First-principles data

Within GFN1-xTB (tight binding), ordered Si0.5Ge0.4Sn0.1 (space group #44) (-2.4% [001] uniaxial strain) is found to have a ΔE vs. the undeformed cell of 2.957 meV atom⁻¹ and a σ (uniaxial, tension positive) of -1.595 GPa.

ordered PtS0.2Se1.6Te0.2 (space group #156) (+2.25% equibiaxial strain in (0001)) was studied in r2SCAN+D3(BJ), where its calculated VBM–CBM gap equals 0.00 eV.

NiTi2As (space group #11) was studied in DFT (PBEsol), where its E_f equals -0.74 eV atom⁻¹.

Within PET-OMAD-S (machine-learned potential), Zn2BaAs2 (space group #164) is found to have a B0 of 52 GPa.

V2PdSe6 (space group #12) was studied in rev-vdW-DF2, where its E_f equals -0.55 eV atom⁻¹.

Within DFT (PBEsol), AuCd2InSe4 (space group I-42m) is found to have an elastic stiffness constant C44 of 14.64 GPa, a VRH Poisson's ratio of 0.392, a longitudinal sound speed in the polycrystalline material of 3.383 km/s, a polycrystalline transverse sound velocity of 1.424 km/s and a Debye characteristic temperature from elastic data of 158.4 K.

Within mBEEF, CoMoTa (space group #156) (remark: doubtful: it includes the strain energy of another functional's geometry) is found to have an E_f of 0.27 eV atom⁻¹.

AgCoTi2 (space group #139) was studied in r2SCAN meta-GGA (remark: doubtful; without LO-TO splitting), where its highest-frequency Γ mode without LO–TO splitting equals 255 cm⁻¹.

HfWS2Se2 (space group #156) was studied in rev-vdW-DF2, where its E_f equals -0.97 eV atom⁻¹.

Within r2SCAN meta-GGA, Sn4GeSiC2 (space group Pm) (+4.5% uniaxial strain along [100]) is found to have a volume per atom of 22.9 Å³/atom.

MnCaO2 (space group #123) (parallel spin alignment) was studied in r2SCAN meta-GGA, where its volume per atom equals 12.1 Å³/atom.

Within PBEsol+DMFT, palladium disulfide (PdS2) (space group #58) is found to have a calculated VBM–CBM gap of 0.00 eV. Measurements on PdS2 (Pbca) find a band gap of 0.7 eV.

Within r2SCAN+D3(BJ), zirconium diselenide (ZrSe2) (space group #166) is found to have an elastic stiffness constant C33 of 34.70 GPa, an elastic stiffness constant C44 of 3.95 GPa and a VRH Poisson's ratio of 0.282.

Within SevenNet-0 (machine-learned potential), IrRuO4 (space group #31) (-1.2% equibiaxial strain in (001)) is found to have a volume per atom of 10.9 Å³/atom.

Within DFT (PBEsol), MgZnTe2O8 (space group P2) (on the lattice of MgZnW2O8) is found to have a reciprocal of the direction-averaged inverse hole effective mass of 2.801 m_e.

Ga4MgLa (space group #191) was studied in r2SCAN meta-GGA, where its mass density equals 5.991 g/cm³, its avg. NN distance rNN equals 2.790 Å, its unit cell dimension a equals 4.525 Å, its lattice parameter c equals 6.910 Å and its average of the 14 shortest interatomic distances from the La site equals 3.343 Å.